Mn3PtNi8 (P4/mmm), +3.6% biaxial strain in the (001) plane by PET-OMat-S (machine-learned potential) -> volume 12.0 Å³/atom
monoclinic ordered ZnTe0.75S0.25 (Cm, no. 8) by GGA-PBEsol -> volume 25.6 Å³/atom
matlockite PbFCl, at a pressure of 4 GPa by r²SCAN -> volume 19.2 Å³/atom; vs experiment: PbFCl (P4/nmm) at ambient pressure: volume = 20.31 Å³/atom (diffraction)
L12 GaNi3 by SevenNet-l3i5 (machine-learned potential) -> volume 11.4 Å³/atom
chalcopyrite CuInTe2 by PET-OMAD-S (machine-learned potential) -> volume 29.7 Å³/atom; vs experiment: volume = 29.33 Å³/atom (diffraction)
hexagonal LiBaAs (P-6m2, no. 187), (0001) biaxial strain, ε = +1.2% by r²SCAN -> volume 27.9 Å³/atom
Nb4C3N (Pmm2) by r²SCAN -> volume 11.4 Å³/atom
MgAl (P2/m), +0.5% uniaxial strain along [001] by MEAM (force field) -> volume 19.9 Å³/atom
monoclinic ordered WS0.75Se1.25 (Cm, no. 8), uniaxial strain ε = +3% along [010] by GFN1-xTB (tight binding) -> volume 18.5 Å³/atom
trigonal AlBN2 (P3m1, no. 156) by PBE+D3(BJ) -> volume 11.0 Å³/atom
rhombohedral Ca3Mg3Gd2 (R-3m, no. 166) by GGA-PBEsol -> volume 31.0 Å³/atom
Cd4SSe2Te (P3m1) by GGA-PBE -> volume 30.1 Å³/atom
triclinic MgCdHg3ZnTe6 (P1, no. 1) by r²SCAN -> volume 33.9 Å³/atom
cubic PtTl4 (Im-3m, no. 229) by PET-OMAD-S (machine-learned potential) -> volume 27.9 Å³/atom
WTaC2 (P4/mmm) by LDA -> volume 10.4 Å³/atom
antifluorite Rb2Se, at a pressure of 4 GPa by GGA-PBEsol -> volume 35.2 Å³/atom; vs experiment: Rb2Se (Fm-3m) at ambient pressure: volume = 42.97 Å³/atom (diffraction)